Calculated properties

α-Ti (P63/mmc) / r2SCAN meta-GGA / volume 17.3 Å³ per atom [expt.: volume 17.66 Å³/atom (diffraction)]
CuMg₂O₃ (Immm) / MACE-MPA-0 (machine-learned potential) / volume 10.3 Å³ per atom
SnTiSr₂O₆ (I4/m) / DFT (PBE) / volume 12.9 Å³ per atom
HfSi₃O₈ (C2) / DFT (PBEsol) / volume 18.0 Å³ per atom
InGaN2 (Pna21) / MACE-MPA-0 (machine-learned potential) / volume 13.7 Å³ per atom
GePbCSn (P3m1) / DFT (PBEsol) / volume 23.2 Å³ per atom
hexagonal close-packed Ir, -2% biaxial strain in the (0001) plane / DFT (PBEsol) / volume 13.8 Å³ per atom [expt.: unstrained Ir (Fm-3m): volume 14.15 Å³/atom (diffraction)]
ordered ZnSe₀.₂Te₀.₈ (R3m) / DFT (PBEsol) / volume 26.8 Å³ per atom
SnCo₂Li (Fm3̄m) / BLYP / volume 13.7 Å³ per atom
Co₃IrSi₄ (R3) / r2SCAN meta-GGA / volume 11.3 Å³ per atom
ordered Sn₀.₅Ge₀.₅Te₂ (Cmc2₁) / DFT (PBE) / volume 33.2 Å³ per atom
CsTiCl3 (P63/mmc) / PET-OMat-S (machine-learned potential) / volume 28.9 Å³ per atom
BiSbO4 (P21/c), -3% biaxial strain in the (001) plane / SevenNet-l3i5+D3(BJ) (machine-learned potential) / volume 14.5 Å³ per atom [expt.: unstrained BiSbO4 (C2/c): volume 12.86 Å³/atom (293 K, diffraction)]
C54-TiSi₂, at 3 GPa / r2SCAN meta-GGA / volume 13.7 Å³ per atom [expt.: TiSi2 (Fddd) at ambient pressure: volume 14.14 Å³/atom (diffraction)]
BiSbSeTe2 (R3m) / optB88-vdW / volume 32.7 Å³ per atom
ordered Ba₀.₅Sr₀.₅HfO₃ (P4/mmm), -0.75% biaxial strain in the (001) plane / DFT (PBEsol) / volume 13.8 Å³ per atom